Simulation summary

Calculations on a neutral palladium antisite on the gold site (Pd_Au) (next to 1 Al, 7 Au and 4 Pd) in monoclinic PdAu₃Al (C2/m) (supercell of 30 atoms) with hybrid DFT (HSE06) yield a density of states within about 0.4 eV of the Fermi level of 0.260 states/eV per atom.

Calculations on substitutional nitrogen on the oxygen site (N_O) (site 1 of 2) in cubic Ba₂Ir₃O₉ (I23) (site fraction 1/18) with hybrid DFT (HSE06) yield a substitution energy of 3.03 eV.

In experiments on Na2Ca2C3O9 (Amm2), the optical gap is 6.05 eV (powder, UV cutoff edge in diffuse reflectance). Calculations on shortite Na₂Ca₂C₃O₉ with r2SCAN0 yield a computed widest gap near the Fermi level of 7.699 eV and a computed gap between filled and empty levels of 7.699 eV.

Calculations on a nanosheet of monoclinic ordered Hf₀.₆Zr₀.₄SSe (Cm) (2-layer slab) with r2SCAN+D3(BJ) yield an ionization potential of 6.10 eV.

Calculations on the (112̄0) surface of hexagonal VW₂CN₂ (P6̄m2) (4.3 Å slab) with DFT (r2SCAN) yield a surface energy of 3.48 J/m².

Calculations on Ni substituting for Co in Sc2RuCo (P4/mmm) (1 in 8) with DFT (PBEsol) yield a density of states within about 0.4 eV of the Fermi level of 0.690 states/eV per atom.

With hybrid DFT (HSE06), we obtain for a neutral oxygen-site vacancy (V_O) in rhombohedral Zr₆NO (R3̄) (supercell of 32 atoms) a density of states within about 0.4 eV of the Fermi level of 0.473 states/eV per atom.

With DFT (r2SCAN), we obtain for orthorhombic La₂AlSi (Amm2) a density of states within about 0.2 eV of the Fermi level of 0.859 states/eV per atom and a mean Fermi velocity of 2.653 10⁵ m/s.

With DFT (PBEsol), we obtain for the (001) surface of orthorhombic HfZr₂ (Cmcm) (5.1 Å slab) a surface energy of 1.72 J/m².

When Mn3Pt (Pm-3m) is measured, the ordered moment is 3 μB (for Mn, give or take 0.3, at 77 K, by neutron diffraction, on a powder). With HSEsol, we obtain for Mn3Pt (Pm-3m) a density of states within about 0.4 eV of the Fermi level of 0.440 states/eV per atom, a spin polarisation near the Fermi level of -45.67 % and a largest spin moment on one atom of 4.316 μB.

With HISS, we obtain for CsRbTlBi (Imm2) (remark: doubtful: the gap is so narrow that the bands may be inverted) a mean electron effective mass of 0.56 electron masses.

With PET-OMat-S (machine-learned potential), we obtain for a neutral silicon-site vacancy (v_Si) (next to 2 Si, 4 Ta and 2 Ti) in monoclinic TiTa₂VSi₈ (C2) (36-atom supercell, elemental reference states) a formation energy of 0.12 eV.

With DFT (r2SCAN), we obtain for Hf substituting for Ta in Ta2WMo2Si3 (C2/c) (1 in 8) a substitution energy of -0.19 eV.

With r2SCAN+D3(BJ), we obtain for substitutional bismuth on the zirconium site (Bi_Zr) in trigonal ordered Hf₀.₇₅Zr₀.₂₅S₁.₇₅Te₀.₂₅ (P3m1) (site fraction 1/4) a substitution energy of 4.50 eV.

With EAM (force field), we obtain for the (100) surface of tetragonal TiFe₂Co₅ (I4/mmm) (3.9 Å slab) a surface energy of 1.88 J/m².

Calculations on substitutional gadolinium on the lanthanum site (Gd_La) in trigonal La₃Pd₂CuAl₃ (P31m) (site fraction 1/9) with SevenNet-0 (machine-learned potential) yield a substitution energy of -0.11 eV.

Calculations on substitutional vanadium on the zirconium site (next to 4 S and 2 Te) in monoclinic ordered Hf₀.₅Zr₀.₅S₁.₇₅Te₀.₂₅ (Pm) (site fraction 1/4) with r2SCAN+D3(BJ) yield a spin polarisation near the Fermi level of 59.04 %.

Calculations on the (112̄0) surface of rhombohedral ordered ZnS₀.₂Se₀.₆Te₀.₂ (R3m) (6.0 Å slab) with DFT (PBEsol) yield an electron affinity of 3.74 eV.

Calculations on Sr3Zn8Ga3 (C2/m) with vdW-DF3-opt1 yield a density of states within about 0.4 eV of the Fermi level of 0.422 states/eV per atom.

With DFT (r2SCAN), we obtain for the (100) surface of tetragonal La₄Ag₃Sn (I4/mmm) (8.1 Å slab) a density of states within about 0.2 eV of the Fermi level of 0.982 states/eV per atom.

With DFT (LDA), we obtain for a (010)-cut slab of Sc₃Ta₂NbC₆ (~14 Å slab cut parallel to the {11-20} planes of the hexagonal parent structure) a work function of 3.80 eV.

With vdW-DF2, we obtain for the (100) surface of tetragonal UIr₂Ge₂ (P4/nmm) (8.3 Å slab) (remark: not the ground state) a net magnetic moment of 0.36 μB per atom.

Calculations on monoclinic Sr₂HfBiO₆ (C2/m) with optPBE-vdW (remark: doubtful: it includes the strain energy of another functional's geometry) yield a formation energy of -2.80 eV per atom.

Calculations on a nanosheet of PtPdTe₃S with HSE12s yield a density of states within about 0.4 eV of the Fermi level of 0.392 states/eV per atom.